DFT results

Crystal & Space group & Functional & Remark & Result & measured \\
\hline
rhombohedral chromium telluride (CrTe$_{2}$) & R$\bar{3}$m & r2SCAN & - & density 6.18 g/cm³; energy above competing phases 36 meV/atom; cohesive energy 3.02 eV/atom; states at Fermi level 0.46 per eV per atom & - \\
tetragonal potassium nickel chromium fluoride (KNiCrF$_{6}$) & P4/nmm & PBE & - & volume 14 Å³/atom & - \\
trigonal Ce$_{2}$N$_{2}$Se & P$\bar{3}$m1 & r2SCAN & - & bulk modulus 113 GPa & - \\
monoclinic Li$_{2}$SiTeO$_{6}$ & C2 & r2SCAN+rVV10 & - & shear modulus 46 GPa; Young's modulus 122 GPa & - \\
orthorhombic BaAg$_{2}$SiTe$_{4}$ & I222 & r2SCAN+rVV10 & - & bulk modulus 32 GPa & - \\
(ClO2F)2(Cl2)(ClF3)2 & P-1 & HSE06 & - & calculated least direct gap 3.39 eV & - \\
AgRuCl6 & R-3 & r2SCAN & - & volume 23 Å³/atom & - \\
rhombohedral potassium lutetium sulfide (KLuS$_{2}$) & R$\bar{3}$m & PBE & - & density 4.60 g/cm³; energy above competing phases -186 meV/atom; cohesive energy 4.65 eV/atom & - \\
Pb2NiMoO6 & Fm-3m & r2SCAN+rVV10 & - & volume 12 Å³/atom & - \\
zircon-type ScPO4 & I41/amd & PBE & - & density 3.58 g/cm³; cohesive energy 6.22 eV/atom & density = 3.71 g/cm³ (pretulite, calculated from X-ray cell) \\
CsRbPaF7 & P2/c & HSE06 & - & calculated band gap 6.8 eV & - \\
trigonal lithium manganese vanadium iodide (LiMnVI$_{6}$) & P312 & r2SCAN+U+rVV10 & - & volume 33 Å³/atom & - \\
MnTiCl4 & P2/m & r2SCAN+U+rVV10 & - & density 2.96 g/cm³; energy above competing phases -1 meV/atom & - \\
KInSn2S6 & C2/m & r2SCAN & - & calculated band gap 2.0 eV & KInSn2S6 (layered SnS2-derived, trigonal, R-3m): band gap = 2.17 eV (powder, 300 K, UV-Vis diffuse reflectance) \\
orthorhombic barium nickel fluoride (BaNiF$_{4}$) & Cmc2$_{1}$ & r2SCAN+U & - & energy of formation -3.3 eV/atom & - \\
cubic strontium copper iron oxide (Sr$_{2}$CuFeO$_{6}$) & Fm$\bar{3}$m & r2SCAN+U & - & net moment 0.0 μB/atom & - \\
Na2HoScO4 & R-3m & HSE06 & 4f levels left out & calculated least direct gap 6.20 eV & - \\
rhombohedral lutetium bismuth selenide (LuBiSe$_{3}$) & R3m & r2SCAN+rVV10 & - & energy of formation -1.2 eV/atom & - \\
hexagonal intermetallic SrAu$_{2}$Al$_{3}$ & P6/mmm & PBE & - & energy of formation -0.5 eV/atom & - \\
CrVO4-type VPO$_{4}$ & Cmcm & r2SCAN+U & - & density 3.76 g/cm³ & - \\
triclinic iron scandium niobium oxide (Fe$_{2}$ScNbO$_{6}$) & P1 & r2SCAN+U & - & volume 11 Å³/atom & - \\
sodium barium vanadium telluride Na2BaVTe4 & P-42_1c, tetragonal & r2SCAN & - & energy of formation -1.1 eV/atom & - \\
monoclinic Gd(NO$_{3}$)(OH)$_{2}$ & P2$_{1}$ & r2SCAN+rVV10 & - & volume 10 Å³/atom & volume = 10.11 Å³/atom (296 K, diffraction) \\
MnS & R-3m & r2SCAN+rVV10 & - & energy of formation -1.0 eV/atom & MnS (α, Fm-3m): formation enthalpy = -49.5 kcal/mol (298 K) \\
tetragonal Ca$_{2}$Sn$_{2}$Si$_{3}$O$_{12}$ & I4$_{1}$/acd & r2SCANh & - & net moment 0.0 μB/atom & - \\
Zr6SiBi2 & P-62m & PBE & - & density 8.09 g/cm³; energy above competing phases -45 meV/atom; cohesive energy 5.73 eV/atom; states at Fermi level 0.45 per eV per atom & - \\
cubic cesium thallium gallium fluoride (Cs$_{2}$TlGaF$_{6}$) & Fm$\bar{3}$m & r2SCAN+rVV10 & - & volume 19 Å³/atom & - \\
NaTl2CrCl6 & P-3m1 & r2SCAN+U & - & density 4.08 g/cm³ & - \\
hexagonal intermetallic YPdTl & P$\bar{6}$2m & PBE & - & net moment 0.0 μB/atom & - \\
triclinic Au$_{3}$Cl$_{3}$F$_{4}$ & P$\bar{1}$ & r2SCAN+rVV10 & - & energy of formation -0.8 eV/atom & - \\
tetragonal ordered In$_{0.5}$Ga$_{0.5}$Te & I4/mcm & PBEsol, from the elastic constants & - & longitudinal sound speed of a polycrystal 2.90 km/s; shear sound speed of a polycrystal 1.70 km/s; Debye temperature from the elastic constants 183 K & - \\
antiperovskite Sc3InC & Pm-3m & r2SCAN & - & energy of formation -0.8 eV/atom & - \\